Compound; Symmetry; Case; Theory; Cell volume per atom [Å³ per atom]; experiment
Li; Fm-3m; -; DFT-LDA; 19.0; volume 21.35 Å³/atom (diffraction)
W5NbAl2; P-4m2; -; optB88-vdW; 15.9; -
CaAuGaAl2; I4mm; -; DFT (PBEsol); 19.5; -
RhPt2Sn; P4/mmm; -; HSE06 hybrid DFT; 15.7; -
In4PAsSb2; Pmm2; pressurized to 6 GPa; HSE06 hybrid DFT; 28.2; -
Ti4TaCo3; P4/mmm; +1.6% uniaxial strain along [110]; rMS-RPBEl; 14.1; -
CaMnF6; R-3; (0001) plane strained biaxially by +0.5%; SevenNet-l3i5 (machine-learned potential); 16.7; -
BaRh2Sn; R-3m; -; AM05; 24.8; -
Ta2MoCu6Al3; Cmmm; -; vdW-DF3-opt1; 13.4; -
WZr2TiN2; Amm2; -; SevenNet-0 (machine-learned potential); 14.5; -
Ag2In2SeSTe2; C2; -; r2SCAN0; 29.7; -
ordered Sn0.5Ge0.5O2; Pmmm; uniaxial strain ∥ [100]: +4.5%; HSE06 hybrid DFT; 10.8; -